| Compound | Symmetry | System | Functional | Remark | Result | experiment |
|---|---|---|---|---|---|---|
| FeCo2Pd | P4mm | - | SevenNet-0 (machine-learned potential) | - | modulus of rigidity (Hill average) 56.19 GPa; Hill-averaged Young's modulus 136.3 GPa; c11 156.1 GPa; c12 21.52 GPa; c13 63.95 GPa; c33 101.7 GPa | - |
| GeSi2N4 | Pm | under +3.38% shear between [001] and [010] | HSE06@PBE | - | calculated energy gap 5.2 eV | - |
| LiSbSe2 | P3m1 | - | PBEsol | - | volume per atom 28 Å³/atom | - |
| TaMo3S5Se3 | Pm | uniaxial strain ∥ [001]: +1.5%, transverse dimensions constant | PBE+D3(BJ) | - | electronic DOS in a window of about ±0.4 eV centered on the Fermi energy 0.234 states/eV per atom; E(ε) − E(0) 0.547 meV atom⁻¹; σ (uniaxial, tension positive) 0.886 GPa | - |
| PbHfS3 | Pnma | -1% [010] uniaxial strain | PBEsol | - | volume per atom 23 Å³/atom | unstrained PbHfS3 (Pnma): volume 23.40 Å³/atom (diffraction) |
| ordered Hf0.5Ti0.5C | C2/m | (100)-plane biaxial strain: +3.6% | r2SCAN | - | volume per atom 12 Å³/atom | - |
| NbMoN2 | P-6m2 | - | optB88-vdW | - | electronic DOS in a window of about ±0.2 eV centered on the Fermi energy 0.406 states/eV per atom | - |
| CuAsN2 | I-42d | - | PET-MAD-S 1.6 (machine-learned potential) | - | volume per atom 11 Å³/atom | - |
| ordered Sr0.5Ca0.5PbO3 | P4/mmm | - | PBEsol | doubtful | electronic DOS in a window of about ±0.2 eV centered on the Fermi energy 0.092 states/eV per atom | - |
| ordered Hf0.25Ti0.75Si | Pm | (001)-plane biaxial strain: -4.5% | MS2 | - | electronic DOS in a window of about ±0.2 eV centered on the Fermi energy 0.307 states/eV per atom | - |
| SrTiO3 | P4mm | (001)-plane biaxial strain: -0.8% | r2SCAN | without LO-TO splitting | top zone-centre optical mode 560 cm-1 | unstrained SrTiO3 (cubic perovskite, Pm-3m): highest zone-centre phonon 546 cm⁻¹ (earlier experimental reports) |
| Ge2N2O | Cmc2_1 | (001)-plane biaxial strain: +1.5% | PBE | doubtful | hole effective mass m_h* harmonically averaged over directions 1.674 m0 | - |
| Na2SrGeS4 | I-42m | uniaxial strain ∥ [001]: +3%, transverse dimensions constant | BLYP+D3 | - | calculated energy gap 2.6 eV | unstrained Na2SrGeS4 (R3c): optical gap 3.8 eV (at an unstated temperature, from the absorption edge) |
| AgCu3Ni2Sn2 | Pm | +1% biaxial strain in the (001) plane | PBE | - | electronic DOS in a window of about ±0.2 eV centered on the Fermi energy 0.433 states/eV per atom | - |
| WNb2 | P-3m1 | -0.5% biaxial strain in the (0001) plane | PBE | - | electronic DOS in a window of about ±0.2 eV centered on the Fermi energy 0.939 states/eV per atom; E(ε) − E(0) 0.220 meV atom⁻¹; mean in-plane stress σ_∥ (positive = tensile) -0.844 GPa | - |
| scheelite-type SrWO4 | - | +2.4% [001] uniaxial strain | PBEsol | - | static dielectric constant 9 | unstrained SrWO4 (I41/a): static permittivity 7.9 (ceramic, microwave frequency) |
| RuNiBi2 | P-3m1 | (0001)-plane biaxial strain: +1.6% | MACE-MPA-0 (machine-learned potential) | - | E(ε) − E(0) 3.803 meV atom⁻¹; mean in-plane stress σ_∥ (positive = tensile) 1.853 GPa | - |
| ordered Ge0.125Si0.875C | P3m1 | -1% [0001] uniaxial strain | PBEsol | - | volume per atom 10 Å³/atom | - |
| WMoO6 | Fm-3m | +1% uniaxial strain along [111], other dimensions held | PBE | - | avg. NN distance r_NN 1.915 Å; minimum first-shell coordination distance d_min of Mo 1.914 Å; maximum distance from Mo to its first-shell neighbors 1.914 Å | - |
| ordered Hg0.5Zn0.5S | P3m1 | -1.6% [0001] uniaxial strain | PW91 | - | volume per atom 23 Å³/atom | - |
| GaB2As3 | Imm2 | (001)-plane biaxial strain: -0.5% | revPBE | - | conduction-band effective mass 0.34 m0 | - |
| MoSeTe | P-6m2 | (0001)-plane biaxial strain: -2.4% | rev-vdW-DF2 | - | E(ε) − E(0) 15.95 meV atom⁻¹; mean in-plane stress σ_∥ (positive = tensile) -4.762 GPa | - |
| ordered Ga0.5Al0.5P | P-4m2 | +0.8% [100] uniaxial strain | PBE | - | lattice parameter c 5.481 Å; D_calc 3.143 g/cc; avg. NN distance r_NN 2.384 Å; minimum first-shell coordination distance d_min of Al 2.380 Å; maximum distance from Al to its first-shell neighbors 2.386 Å; average Poisson strain -0.184 % | - |
| SbBN2 | P-6m2 | - | rSCAN | - | electronic DOS in a window of about ±0.2 eV centered on the Fermi energy 0.387 states/eV per atom | - |